Formula & Space group & Case & Theory & Remark & Result & measured \\
\hline
PdNi₂Sn₄ & R3̄m, rhombohedral & - & HSE & doubtful: it includes the strain energy of another functional's geometry & ΔEf -0.4 eV per atom & - \\
V₅P₃N & P6₃/mcm, hexagonal & neutral interstitial oxygen atom, 36-atom cell, from the pure elements & GGA-PBEsol & - & E_f 2.3 eV & - \\
La₆GaSb₂ & P6̄2m, hexagonal & - & HISS & - & density of states N(E) averaged over approximately EF ± 0.2 eV 0.941 states/eV per atom & - \\
Sc2Se & - & (100) film, about 7 Å thick, with Lu for the outermost Sc & GGA-PBEsol & - & ⟨dNN⟩ 2.704 Å; vertical distance between the top and bottom atoms 6.233 Å; distance from a substituted site to the nearest host atom in the film 2.794 Å & - \\
Fe₂CoNiPt₂ & Amm2, orthorhombic & - & GGA-PBEsol & - & density of states N(E) averaged over approximately EF ± 0.4 eV 0.716 states/eV per atom; spin polarization ratio near the Fermi energy -48.92 %; largest atomic spin magnetic moment 2.914 Bohr magnetons; excess enthalpy over a mechanical mixture of P63/mmc FeCoPt and P63/mmc FeNiPt -3.664 meV/atom & - \\
FeB₄ & Pnnm, orthorhombic & - & MACE-MPA-0 (machine-learned potential) & - & volume per atom 7 Å³ per atom & volume = 7.28 Å³/atom (diffraction) \\
1T-TiSe2 & P-3m1 & Re substituting for Ti, 11.1% Re & HSE & - & density of states N(E) averaged over approximately EF ± 0.4 eV 0.142 states/eV per atom; spin polarization ratio near the Fermi energy -27.30 % & - \\
Mn₃Al₈CdSi & Cm, monoclinic & middle pair & GGA-PBEsol & doubtful: the cells may be in different spin or electronic states, so their differences needn't come from the stated change & pair interaction energy (negative = attractive) 0.166 eV & - \\
Bi₂Si₃O₉ & P6₃/m, hexagonal & rhodium substituting for silicon, 1 in 6 & GGA-PBEsol & - & total spin magnetic moment of the cell 1 Bohr magnetons; largest atomic spin magnetic moment 0.450 Bohr magnetons & - \\
tetragonal BiOBr & - & isolated sheet, 1 layer & LDA & - & calculated lowest direct band-gap energy E_dir 2.725 eV & bulk BiOBr (P4/nmm): smallest direct gap = 3.0 eV (293 K, optical absorption) \\
LaPd₅Ag₂(100) & I4/mmm, tetragonal & 8.3 Å film & AM05 & doubtful & density of states N(E) averaged over approximately EF ± 0.2 eV 0.289 states/eV per atom & - \\
Sr₂Ir₄SnSb₃ & P4̄m2, tetragonal & neutral strontium monovacancy, 30-atom cell & r²SCAN & - & density of states N(E) averaged over approximately EF ± 0.4 eV 0.534 states/eV per atom & - \\